## Pb2Sb2O4BrCl in Amm2, +1.6% uniaxial strain along [001], other dimensions held
hybrid DFT (HSE06) results
theoretical direct band gap: 2.894 eV

## half-Heusler ScPtSb in F-43m, -3% biaxial strain in the (110) plane, other dimensions held
hybrid DFT (HSE06) results
theoretical direct band gap: 1.704 eV

## KMgPCl6 in P312
DFT (PBEsol) results
theoretical direct band gap: 3.182 eV

## BaCuSi2P3 in P2_1/m
HSEsol results
theoretical direct band gap: 1.772 eV

## Ga2Al2P3As in P3m1
hybrid DFT (HSE06) results
theoretical direct band gap: 2.036 eV

## Cs2PdF6 in Fm-3m
HSE06@PBE results
theoretical direct band gap: 4.582 eV

## ordered Ge0.25Si0.75 in P-6m2
HLE17 results
theoretical direct band gap: 1.286 eV

## half-Heusler TiIrAs in F-43m
B1WC results
theoretical direct band gap: 1.657 eV

## silver arsenate in R3c, on the lattice of Ag3PO4
hybrid DFT (HSE06) results
theoretical direct band gap: 1.560 eV
measured: unstrained Ag3AsO4 (P-43n): band gap = 1.55 eV (powder, diffuse reflectance)

## PtN2O2 in R-3m, +1.5% biaxial strain in the (0001) plane
LAK results
theoretical direct band gap: 2.616 eV

## Hg3Zn2S5 in R3m
hybrid DFT (HSE06) results
theoretical direct band gap: 1.005 eV

## KCs4CuO2Se in P4/mmm
hybrid DFT (HSE06) results
theoretical direct band gap: 2.094 eV

## GeSi5C6 in Pmm2
EV93 results
theoretical direct band gap: 1.543 eV

## YSc2InN4 in P4mm, +0.75% biaxial strain in the (001) plane
GW (G0W0 from r2SCAN) results
theoretical direct band gap: 1.413 eV

## Ga4NP2As in Pmm2
DFT-LDA results
theoretical direct band gap: 0.169 eV

## SrO2 in Cmcm, +2% biaxial strain in the (001) plane, other dimensions held
DD-RSH-CAM results
theoretical direct band gap: 7.488 eV

## zircon-type scandium vanadate in I4_1/amd
evGW@r2SCAN results
theoretical direct band gap: 5.507 eV
measured: optical gap = 3.49 eV (77 K, lowest band of the luminescence excitation spectrum)

## ordered In1.5Al0.5Se3 in R3, -1.5% biaxial strain in the (0001) plane
hybrid DFT (HSE06) results
theoretical direct band gap: 0.721 eV

## ordered AlAs0.75Sb0.25 in Pmm2, at 6 GPa
DFT (PBEsol) results
theoretical direct band gap: 0.636 eV

## wurtzite beryllium sulfide, at 1.5 GPa
HSEsol results
theoretical direct band gap: 6.166 eV

## SnSb2S2Te2 in R3m
PBE0-1/3 results
theoretical direct band gap: 0.451 eV

## GaMoO4F in P4/nmm, at 8 GPa
HSE12s results
theoretical direct band gap: 5.162 eV

## rock-salt sodium bromide, at 6 GPa
DFT (r2SCAN) results
theoretical direct band gap: 5.715 eV
measured: NaBr (Fm-3m) at ambient pressure: band gap = 7.7 eV (single crystal)

## SnMg3O4 in P-4m2
DFT (r2SCAN) results
theoretical direct band gap: 0.434 eV

## BaPbHgO2Br2 in Cm
hybrid DFT (HSE06) results
theoretical direct band gap: 3.883 eV

## CsRbGe2F6 in Pm, on the lattice of CsKGe2F6
r2SCAN+D3(BJ)-ATM+SOC results
theoretical direct band gap: 3.911 eV

## Ca6S5Se in C2/m, -3% uniaxial strain along [100]
LDA (VWN) results
theoretical direct band gap: 2.649 eV

## HfSn3SSe7 in P3m1
B3LYP results
theoretical direct band gap: 2.092 eV

## CsLaSe2O8 in P-3m1
PBE0 results
theoretical direct band gap: 6.945 eV

## aluminum nitride in P4_2/mnm, -1% biaxial strain in the (110) plane
B3PW91 results
theoretical direct band gap: 5.731 eV
measured: AlN (F-43m): smallest direct gap = 5.93 eV (film, spectroscopic ellipsometry)

## KPbIrH6 in F-43m
TASK results
theoretical direct band gap: 3.332 eV

## Cu4Zr2Se3S3 in Cm
hybrid DFT (HSE06) results
theoretical direct band gap: 1.453 eV